crystal; symmetry; theory; theoretical VBM–CBM gap [eV]; measured
hafnium titanium platinum sulfide (HfTiPt2S8); P2/m; vdW-DF-C09; 0.47; -
N2OTaY; P3_221; HSEsol; 2.83; N2OTaY (alloy, Pnma): band gap = 2.1 eV (diffuse reflectance)